compound; symmetry; system; observed; method; remark; result
La3Nb0.2Sb0.8O7; Cmcm; random alloy; -; r2SCAN; -; average volume per atom 15 Å³/atom
Sr2Au4Ge3Si; P-4m2; (112) surface, ending in AuGe over Sr2Au2GeSi; -; r2SCAN; -; scalar surface stress ½ Tr f (positive if tensile) 1.2 N/m
Bi2MoO6; Cmce; -; Bi2MoO6 (Pca21): volume = 13.59 Å³/atom (diffraction); r2SCAN; -; average volume per atom 13 Å³/atom
Sc2Rh4InAl; P4/mmm; (1 0 1) face, outermost layer Rh, subsurface InAl; -; r2SCAN; -; vacuum work function 4.7 eV
SrIrSi; P4/nmm; -; -; r2SCAN+rVV10; -; calculated monolayer bandgap E_g 0.00 eV
ordered Sc0.25Ga0.75N; Cm; Ga_N defect, crystallographic site 2a located at 0.31, 0, 0.3; -; r2SCAN with HSE06 band edges; further charges may be stable; "trap level E_t − E_v (+3/+4) 1.32 eV; trap depth E_c − E_t (+3/+4) 2.07 eV; trap level E_t − E_v (+2/+3) 1.38 eV; trap depth E_c − E_t (+2/+3) 2.01 eV; trap level E_t − E_v (+1/+2) 1.67 eV; trap depth E_c − E_t (+1/+2) 1.72 eV"
chalcostibite CuSbS2; Pnma; (0 0 1) face, outermost layer CuS, subsurface S; -; r2SCAN+rVV10; -; scalar surface stress ½ Tr f (positive if tensile) -0.5 N/m
B2AsP; P-4m2; (001) surface, ending in half a plane of As over B, from the bulk band edges; -; r2SCAN; -; electron affinity χ 4.2 eV
InAl4S7; Pmn21; (1 0 0) face, outermost layer AlS2, subsurface AlS, from the bulk band edges; -; HSE06; -; electron affinity χ 5.1 eV
Cu2FeSiSe4; I-42m; (001) surface, ending in half a plane of Cu over 2 Se; -; r2SCAN; -; specific surface energy 0.4 J/m^2
C4H5CdN3O6; P21/c; -; volume = 10.47 Å³/atom (298 K, diffraction); r2SCAN+rVV10; -; average volume per atom 10 Å³/atom
D03 Fe3Co; -; (1 1 1) face, outermost layer half a plane of Fe, subsurface Fe and Co; -; r2SCAN; -; specific surface energy 2.8 J/m^2